First-principles data

palladium nickel silicide (PdNiSi₂) in Pmn2₁, orthorhombic, -3% strain applied along the [010] axis by GGA-PBE => volume 13.6 Å³ per atom
ordered Cd₀.₅Hg₀.₅S in P3m1, trigonal, +2% strain applied along the [112̄0] axis by GGA-PBEsol => volume 25.3 Å³ per atom
NbSiC2 in Ima2 by GGA-PBEsol => density of states within about 0.4 eV of the Fermi level 0.430 states/eV per atom
vanadium titanium zirconium nitride (VTi₂ZrN₄) in P2/m, monoclinic, biaxial ε∥ = +1%, (010) plane by PET-OMat-S (machine-learned potential) => energy relative to the unstrained cell 2.839 meV/atom, mean in-plane stress, positive in tension 4.491 GPa
rubidium tantalum chloride (Rb₂TaCl₆) in Fm3̄m, cubic by GGA-PBEsol (remark: doubtful: it includes the strain energy of another functional's geometry) => formation energy -1.68 eV per atom [experiment: Rb2TaCl6 (phase not stated): formation enthalpy -1669 kJ/mol (single crystal, 298 K)]
ordered Ta₀.₇₅Nb₀.₂₅C in Cmmm, orthorhombic by LAK => formation energy -0.67 eV per atom
InBPSb in R3m, rhombohedral by PET-OMAD-S (machine-learned potential) (remark: without LO-TO splitting) => highest zone-center phonon frequency 679 cm⁻¹
NiAg₃ intermetallic in Pnnm, orthorhombic, using the PdAg₃ cell parameters by GGA-PBE (remark: doubtful) => density of states within about 0.2 eV of the Fermi level 0.654 states/eV per atom
high quartz (SiO₂), +1.6% equibiaxial strain in (101̄0), other strain components zero by GGA-PBE => mean in-plane stress, positive in tension 4.764 GPa
molybdenum thallium telluride (Mo₃TlTe₃) in P6₃/m, hexagonal, -2.4% strain applied along the [0001] axis by PET-MAD-S 1.6 (machine-learned potential) => volume 26.7 Å³ per atom [experiment: unstrained Mo3TlTe3 (P63/m): volume 25.20 Å³/atom (diffraction)]
Li₂GeO₃ in Cmc2₁, orthorhombic, biaxial ε∥ = +0.5%, (010) plane by rigid-ion Morse (force field) => energy relative to the unstrained cell 0.180 meV/atom, mean in-plane stress, positive in tension 0.545 GPa
cubic PbHfO₃ in Pm3̄m, cubic by vdW-DF-C09 => volume 14.1 Å³ per atom [experiment: PbHfO3 (Pbam): volume 14.10 Å³/atom (100 K, diffraction)]